DFT results

formula, space group, case, functional, remark, result, expt.
alpha-quartz SiO2, P3221, -, DFT-r2SCAN, -, computed smallest direct gap 6.876 eV, "SiO2 (P42/mnm): optical gap = 8.75 eV (single crystal, 290 K, optical absorption threshold)"
MgInGaSiO6, "R3, rhombohedral", -, mBJ, -, computed smallest direct gap 5.074 eV, -
C6H2B2Cl2Se4, "P-1, triclinic", -, SCAN0, -, computed smallest direct gap 4.822 eV, -
Ag3NO3Se, "R3c, rhombohedral", +0.5% uniaxial strain along [1-100], DFT-HSE06, -, computed smallest direct gap 1.986 eV, -
Na2ThSb2, "P-3m1, trigonal", +2.25% shear strain between [1-100] and [11-20], HISS, "doubtful: the k-points may have missed a band edge, or a crossing of bands", computed smallest direct gap 1.729 eV, -
Pb2Cd4Se3Te3, "Cm, monoclinic", at 4.5 GPa, r²SCAN-L, -, computed smallest direct gap 1.151 eV, -
zincblende MgSe, -, -, GLLB-SC, -, computed smallest direct gap 4.986 eV, "band gap = 4.05 eV (zinc blende, 300 K)"
chalcopyrite CuInTe2, -, -0.75% uniaxial strain along [001], DFT-HSE06, -, "computed smallest direct gap 1.040 eV; energy relative to the unstrained cell 0.224 meV/atom; uniaxial stress, positive in tension -0.302 GPa", unstrained CuInTe2 (I-42d): band gap = 0.95 eV
SiF4, "I-43m, cubic", -, RS-DDH, -, computed smallest direct gap 15.34 eV, -
CO2, "Cmce, orthorhombic", -, DFT (LDA), -, computed smallest direct gap 6.913 eV, -
YLuCd2P2O2, "P2/m, monoclinic", -, TPSS, -, computed smallest direct gap 0.738 eV, -
Lu2SSe2, "Immm, orthorhombic", -, SCAN, -, computed smallest direct gap 1.806 eV, -
B2PAs, "Cm, monoclinic", -, GW (G0W0@r²SCAN), -, computed smallest direct gap 2.120 eV, -
N, "Immm, orthorhombic", at 1.5 GPa, TASK, -, computed smallest direct gap 8.504 eV, "N2 (Pa-3): optical gap = 8.5 eV (film, 6 K, VUV absorption)"
Ga7AlTe3Se5, "P3m1, trigonal", "+1.5% biaxial strain in the (0001) plane, other dimensions held", rev-vdW-DF2, doubtful: the gap is so narrow that the bands may be crossed or inverted, computed smallest direct gap 0.119 eV, -
Pb4MgSe2Te3, I4mm, -, HISS, -, computed smallest direct gap 1.018 eV, -
Sr2Pd2TeSeO12, "C2, monoclinic", -, DFT-PBEsol, -, computed smallest direct gap 1.735 eV, -
C6F4I2, "P21/c, monoclinic", at 1 GPa, HSE06+D3, -, computed smallest direct gap 4.022 eV, -
TiO2(H), -, -, DFT-r2SCAN, -, computed smallest direct gap 3.060 eV, "TiO2 (anatase, I41/amd): smallest direct gap = 3.98 eV (experiment quoted from earlier work)"
PdS2Br6, P-1, at 8 GPa, B1WC, -, computed smallest direct gap 1.740 eV, -
Ba2Ag2ZrSe4S, "Cm, monoclinic", -, DFT-HSE06, -, computed smallest direct gap 1.273 eV, -
KBe4As3, "P4/mmm, tetragonal", -, PBE0-1/3, -, computed smallest direct gap 2.586 eV, -
Li2SrGeS3Se, "Cm, monoclinic", -, DFT-HSE06, -, computed smallest direct gap 2.975 eV; hole mass (harmonic mean over directions) 0.780 m_e, -
CuScSeTe, "R3m, rhombohedral", on the lattice of CuGaSeTe, DFT-HSE06, -, computed smallest direct gap 1.502 eV, -
Ca4P2BrI, "R-3m, rhombohedral", -, DFT-HSE06, -, computed smallest direct gap 2.738 eV, -
SnHf2S2Se4, "P3m1, trigonal", -, rev-vdW-DF2, -, computed smallest direct gap 1.181 eV, -
Br3F, "Cmc21, orthorhombic", at 2 GPa, HSE06+D3, -, computed smallest direct gap 2.990 eV; hole mass (harmonic mean over directions) 1.915 m_e, -
Cs2NaTa3O9, "P-3m1, trigonal", -, DD-PBE0, -, computed smallest direct gap 3.309 eV, -
HP-Bi2O3, -, -, HSEsol, -, computed smallest direct gap 2.525 eV, "Bi2O3 (β, tetragonal, P-421c): band gap = 2.58 eV"
SiSn, "P-3m1, trigonal", -1% uniaxial strain along [11-20], DFT-PBEsol, doubtful: the gap is so narrow that the bands may be crossed or inverted, computed smallest direct gap 0.161 eV, -
Ga5Al3Sb6As2, "Cm, monoclinic", -, DFT-HSE06, -, computed smallest direct gap 1.170 eV, -
LaMoN3, Ama2, -, GW (G0W0@r²SCAN), -, computed smallest direct gap 1.869 eV; median energy of the optical transitions 5.911 eV, -